Computed values

According to PBEsol, TeO$_2$ (space group C2) ((100) biaxial strain, ε = -3%) (remark: doubtful: it relaxed to a cell whose proportions differ from the given one's by over 8%) has a cell volume per atom of 15 Å³/atom. Experimentally, unstrained TeO2 (P41212) has a volume of 14.70 Å³/atom (diffraction).
According to TM, BeMg$_3$Se$_2$Te$_2$ (space group Pmm2) has a cell volume per atom of 27 Å³/atom.
At the r2SCAN+SOC level, AlLaCu (space group P4/nmm) shows a cell volume per atom of 21 Å³/atom.
At the MACE-MPA-0 (machine-learned potential) level, ScHf$_3$Zr$_2$ (space group P$\bar{6}$2m) shows a cell volume per atom of 23 Å³/atom.
According to HSE06, AgCo$_2$BO$_4$ (space group I$\bar{4}$2m) (remark: not the ground state) has a cell volume per atom of 10 Å³/atom.
According to LDA, HfFeIrGa (space group F$\bar{4}$3m) has a cell volume per atom of 14 Å³/atom.
According to PET-OMAD-S+D3(BJ) (machine-learned potential), β-SrBr$_2$ has a cell volume per atom of 31 Å³/atom. Experiment gives SrBr2 (P4/n) a volume of 32.08 Å³/atom (diffraction).
At the PBEsol level, InGaY$_4$N$_6$ (space group Cm) shows a cell volume per atom of 16 Å³/atom.
At the optB88-vdW level, CaVB$_4$ (space group P6/mmm) shows a cell volume per atom of 10 Å³/atom.
At the GFN1-xTB (tight binding) level, InGaBAlP$_4$ (space group Pm) shows a cell volume per atom of 20 Å³/atom.
According to r2SCAN, MnCo (space group Pmma) (remark: doubtful) has a cell volume per atom of 12 Å³/atom.
According to PBEsol, Cu$_3$SnTe$_4$ (space group I$\bar{4}$2m) has a cell volume per atom of 27 Å³/atom.
According to SCAN, Ir$_3$Ga$_2$Al (space group P4/mmm) has a cell volume per atom of 13 Å³/atom.
According to PET-MAD-S 1.6 (machine-learned potential), Ti2Cd (space group C2/m) has a cell volume per atom of 18 Å³/atom. In the lab, Ti2Cd (I4/mmm) shows a volume of 18.36 Å³/atom (diffraction).
According to vdW-DF3-opt1, Ba$_3$Mg$_2$Cu$_2$As$_4$ (space group P$\bar{3}$m1) has a cell volume per atom of 25 Å³/atom.
At the MACE-MPA-0 (machine-learned potential) level, Rb$_2$Sc$_2$F$_4$Br$_3$Cl (space group I4mm) ((001) biaxial strain, ε = -3%) shows a cell volume per atom of 25 Å³/atom.
According to r2SCAN, Cu$_2$Ga$_2$Te$_3$S (space group C2) has a cell volume per atom of 25 Å³/atom.
At the PBEsol level, InCu (space group Pmma) shows a cell volume per atom of 17 Å³/atom.
At the r2SCAN level, Sr$_2$AgAl (space group Fm$\bar{3}$m) shows a cell volume per atom of 31 Å³/atom.
At the PET-MAD-S 1.6 (machine-learned potential) level, Fr$_2$PdH$_6$ (space group Fm$\bar{3}$m) (at a pressure of 1 GPa) shows a cell volume per atom of 22 Å³/atom.
At the optB88-vdW level, YCu$_2$As$_2$ (space group P$\bar{3}$m1) shows a cell volume per atom of 19 Å³/atom.
According to r2SCAN, Ba4SnSiSe8 (space group Pm) has a cell volume per atom of 32 Å³/atom.
According to AM05, SrCaPt3Zn (space group R3m) (at 5 GPa) has a cell volume per atom of 18 Å³/atom.
According to PBEsol, AuAsTe$_4$ (space group C2/m) (at a pressure of 6 GPa) has a cell volume per atom of 24 Å³/atom.
According to r2SCAN, MgZr$_3$N (space group Pmmm) has a cell volume per atom of 19 Å³/atom.
According to LC-ωPBE, Li$_2$Pb$_2$S$_3$ (space group C2/m) has a cell volume per atom of 23 Å³/atom.
According to LDA, Cs$_2$O$_8$IBr (space group I$\bar{4}$m2) ((001) biaxial strain, ε = +1%) has a cell volume per atom of 20 Å³/atom.
At the r2SCAN+rVV10 level, Cu2GaAsSe4 (space group I-42m) shows a cell volume per atom of 23 Å³/atom.
At the r2SCAN level, GeSi$_2$ (space group I$\bar{4}$m2) (under uniaxial strain of -1.2% in the [001] direction) shows a cell volume per atom of 21 Å³/atom.
According to HSE06, MgGe$_4$Se$_5$ (space group C2/m) has a cell volume per atom of 22 Å³/atom.
At the HISS level, CdGe$_3$C$_2$ (space group P3m1) (at a pressure of 5 GPa) shows a cell volume per atom of 16 Å³/atom.
According to HSEsol, α-Ta2C (space group P-3m1) has a cell volume per atom of 14 Å³/atom. As measured, it has a volume of 13.77 Å³/atom (293 K, diffraction).